Calculated properties

As1 Cu3 Se3 W1 [Cmc2_1, No. 36], nonmagnetic calculation
functional: r²SCAN
average volume per atom: 22 Å^3/atom

Ag4 In5 Li5 S20 Tl4 Zn2 [I-4, No. 82], neutral vacancy on the silver sublattice, Ag-rich conditions
functional: r2SCAN+rVV10
formation energy: 1.6 eV

Sr3Ti2O7 [P4/mmm]
functional: HSE
calculated direct gap Eg^dir: 3.63 eV
calculated Eg^SOC: 3.27 eV
experiment: Sr3Ti2O7 (I4/mmm): band gap 3.22 eV (powder, photoelectrochemical photocurrent spectrum)

Ac3 Fe2 Sb6 [P2/c, No. 13]
functional: r²SCAN
E_f: -0.8 eV atom⁻¹

V3Mo2Re4N8 [Pmn21], (001) surface
functional: r²SCAN
surface energy γ: 2.8 J m⁻²

C6 Ta1 Ti3 W2 [P6_3mc, No. 186]
functional: r²SCAN
average volume per atom: 10 Å^3/atom

Ag7 Bi8 F32 Tl1 (110) surface [P4/mmm, No. 123]
functional: r²SCAN
surface energy γ: 0.5 J m⁻²

B2 Ni1 Zr1 (131) surface [Cmcm, No. 63], nonmagnetic calculation
functional: r²SCAN
surface energy γ: 2.5 J m⁻²

ScNi4Sn [F-43m], (100) surface
functional: RPBE
RPBE molecular adsorption energy of N2: -0.26 eV

O6 Os1 Ra2 [P-3m1, No. 164]
functional: r²SCAN
average volume per atom: 15 Å^3/atom

Cu3 Nd3 Sb4 [I-43d, No. 220]
functional: HSE
remark: 4f levels left out
calculated Eg: 0.5 eV

LuWC2 [Fd-3m]
functional: r²SCAN
net magnetization: 0.0 μ_B/atom